Calculated properties

Within r2SCAN+rVV10, Cl6 Li2 W1 (space group C2/m) is found to have a ΔE_f of -1.43 eV per atom.
Li2BaSiTe4 (space group I-42m) was studied in PBE, where its V/N equals 32.1 Å³/atom.
I2 La2 Os1 (space group R-3m) was studied in PBE, where its computed E_g^dir equals 0.49 eV.
Within r2SCAN+U, NaCrZrF7 (space group C2/m) is found to have a theoretical density of 3.60 g/cm3 and a decomposition energy (negative if stable) of 56 meV per atom.
MgTiN2 (space group R-3m) was studied in PBE, where its V/N equals 9.9 Å³/atom.
Be2 Gd2 O5 (space group C2/c) was studied in PBE, where its computed E_g^dir equals 3.05 eV.
CsCaMoF5 (space group Pmmm) was studied in r2SCAN+U, where its V/N equals 21.5 Å³/atom.
YTa3C4 (space group P4/mmm) was studied in r2SCAN, where its ΔE_f equals -0.54 eV per atom.
Cs2 Ge2 O13 U3 (space group R-3m) was studied in r2SCAN+U, where its theoretical density equals 6.12 g/cm3.
Within r2SCAN, Li1 Lu1 O2 (space group Pca21) is found to have a theoretical density of 7.95 g/cm3 and an E_coh of 5.96 eV per atom.
Within PBE, zirconium cobalt hydride (space group Cmcm) is found to have a rigidity modulus of 70 GPa and a Young's modulus of 181 GPa.
Na3AgO (space group Pm-3m) was studied in r2SCAN, where its ΔE_f equals -0.72 eV per atom.
PdAuSb4 (space group P2/m) was studied in r2SCAN, where its rigidity modulus equals 31 GPa and its Young's modulus equals 82 GPa.
Ca1 Ge2 Mn1 Y1 (space group Cmcm) (transition: Néel) was studied in PBE linear response, where its Curie-Weiss temperature from linear response equals -519 K and its width of the magnon spectrum calculated by linear response equals 104 meV.
F3 Ga2 O4 P1 (space group R3) was studied in r2SCAN, where its theoretical density equals 3.38 g/cm3, its decomposition energy (negative if stable) equals 87 meV per atom and its E_coh equals 4.77 eV per atom.
Within r2SCAN, Ba1 Ge2 K1 Zn2 (space group P-3m1) is found to have a ΔE_f of -0.34 eV per atom.
B6 Cr1 W2 (space group Cmcm) was studied in r2SCAN, where its theoretical density equals 9.84 g/cm3, its decomposition energy (negative if stable) equals 81 meV per atom, its E_coh equals 6.56 eV per atom and its Fermi-level density of states equals 0.12 per eV per atom.
B6 Pt3 Sc8 (space group Cmmm) was studied in r2SCAN, where its theoretical density equals 6.92 g/cm3, its decomposition energy (negative if stable) equals 100 meV per atom, its E_coh equals 5.98 eV per atom and its Fermi-level density of states equals 0.38 per eV per atom.
Within LDA against the same mixture, rhombohedral lead zirconate (space group R3c) (compare: mixture) is found to have a LDA decomposition energy (compound minus competing-phase mixture) of 37 meV per atom.
Li2HfV2O5 (space group C2/c) was studied in r2SCAN, where its computed E_g^dir equals 1.50 eV.
Within r2SCAN, Hf2 Ni1 Pt1 (space group P21/m) (no spin) is found to have a theoretical density of 14.56 g/cm3, an E_coh of 6.60 eV per atom and a Fermi-level density of states of 0.558 per eV per atom.
Within r2SCAN with spin-orbit coupling, Cl1 Pa1 Se2 (space group P21/m) is found to have a VB-edge spin splitting Δ_v from r2SCAN of 0.000 meV, a Rashba spin-orbit coupling strength at the top of the valence band in r2SCAN of 0.00 eV Å, a CBM spin splitting (r2SCAN) of 0.000 meV, a Rashba parameter at the conduction band minimum (r2SCAN) of 0.00 eV Å and a valence-band-edge valley splitting calculated with r²SCAN of 0.000 meV.
B2 Ru1 Ta2 (space group I4/mmm) was studied in r2SCAN, where its V/N equals 13.1 Å³/atom.
Cs3Th2Cl9 (space group P63/mmc) was studied in r2SCAN+rVV10, where its theoretical density equals 4.21 g/cm3 and its E_coh equals 4.27 eV per atom.
Within r2SCAN+rVV10, perovskite LaNiO3 (space group R-3c) is found to have a V/N of 11.1 Å³/atom. Experimentally, it has a volume of 11.25 Å³/atom (diffraction).
Within PBE, K2 Na1 Sb2 Tl1 (space group Ibam) is found to have a magnetic moment per atom of 0.00 μB/atom.
Within r2SCAN, Mg1 Nb1 Rh2 (space group Fm-3m) is found to have a computed band gap of 0.00 eV.
Within HSE06, Cs1 La1 Se2 (space group R-3m) is found to have a computed E_g^dir of 3.28 eV.
Br5 Pt1 Rb2 (space group P4/mmm) was studied in r2SCAN+rVV10, where its V/N equals 34.5 Å³/atom.
Within r2SCAN, RbMo3O8 (space group P-3m1) is found to have a magnetic moment per atom of 0.00 μB/atom.
Co4 Cr16 O39 (space group Pmm2) was studied in r2SCAN+U, where its theoretical density equals 5.00 g/cm3, its decomposition energy (negative if stable) equals 67 meV per atom and its Fermi-level density of states equals 0.18 per eV per atom.
NiBe7C2 (space group I4/mmm) (no spin) was studied in r2SCAN, where its computed band gap equals 0.00 eV.